Simulation summary

In experiments on LaNi2P2 (I4/mmm), the volume is 15.47 Å³/atom (diffraction). At the SCAN level, LaNi₂P₂ (#139) shows a volume of 15.3 Å³ per atom.